Simulation summary

| Compound | Space group | Case | Functional | Remark | Result | measured |
|---|---|---|---|---|---|---|
| Nb3VS4Se4 | - | sheet | HSE03 | - | highest spin moment of any atom 2.027 Bohr magnetons | - |
| MgZn2O3 (magnesium zinc oxide) | P3m1 | N-for-O substitution (next to 3 Mg and 1 Zn), sublattice concentration 1/12 | DFT-PBEsol | - | substitutional energy 5.6 eV | - |
| AlIn2P2As | Cm | - | PBE+D3 | - | electron effective mass m* 0.07 m0 | - |
| ordered Zr0.5Ti0.5PtSi(100) surface | Pmn21 | thickness t = 3.9 Å | DFT (LDA) | doubtful: it includes the strain energy of another functional's geometry | surface energy γ 2.6 J/m^2 | - |
| 2H-WS2 | P63/mmc | - | DFT (LDA) | - | calculated Eg (direct) 1.804 eV | smallest direct gap 1.97 eV (roughly, as the A exciton's energy, at an unstated temperature, by spectroscopic ellipsometry, on exfoliated multilayer flakes) |
| BN | P-6m2 | sheet, 4 layers | HSE06@PBE | doubtful | E_vac − E_VBM 6.7 eV | - |
| Janus PtSSe | P3m1 | sheet, thickness of 2 layers | DFT-PBE | doubtful | EA 5.3 eV | - |
| PdNiGe2 (palladium nickel germanide) | P21/m | - | AM05 | doubtful: it includes the strain energy of another functional's geometry | E_f -0.4 eV atom⁻¹ | - |